| Formula | Symmetry | Case | Method | Remark | Result | lab value |
|---|---|---|---|---|---|---|
| PbPt8 | P-31m | - | r2SCAN | - | total magnetic moment per atom 0.00 Bohr magnetons per atom | - |
| K2O3Sn | Pnma | - | r2SCAN+rVV10 | - | atomic volume 17.1 Å³ per atom | volume = 17.66 Å³/atom (diffraction) |
| C3N4Ti6V2 | I4/mmm | - | r2SCAN | - | atomic volume 10.2 Å³ per atom | - |
| BaCu2S3SeSn | Ama2 | - | r2SCAN | - | atomic volume 24.4 Å³ per atom | - |
| AlCsSe2 | C2/c | - | the study of doping limits (r2SCAN, against HSE06's band edges) | - | Fermi-level limit for hole doping, measured upward from the top of the valence band -0.42 eV; E_CBM − E_pin for n-type doping 0.36 eV | - |
| Cu10Sb3 | P63/m | (11-20) surface | r2SCAN | - | H2O adsorption energy (r2SCAN) -0.52 eV; NH3 adsorption energy (r2SCAN) -0.84 eV; E_ads(H2O) − E_ads(NH3) (r2SCAN) 0.32 eV | - |
| KTa2Mo2Si8N16 | Cmcm | - | r2SCAN | - | atomic volume 12.3 Å³ per atom | - |
| Ag2STe2 | C2/m | (20-1) facet | r2SCAN+rVV10 | - | specific surface energy 0.35 J m⁻² | - |
| Zr4Ru2N | Fd-3m | interstitial He | r2SCAN | in a cell of 28 atoms | interstitial helium binding energy -3.04 eV; excess volume of the cell with one added He atom over the pristine cell 3.5 Å^3 | - |
| AlLa3N | P63/mmc | (10-12) facet | r2SCAN | - | specific surface energy 0.96 J m⁻² | - |
| BrGaS4Zn3 | I-4 | - | r2SCAN+rVV10 | - | total magnetic moment per atom 0.00 Bohr magnetons per atom | - |
| Ba4Sc3TcO12 | Im-3m | - | HSE06 | - | calculated E_g 1.43 eV | - |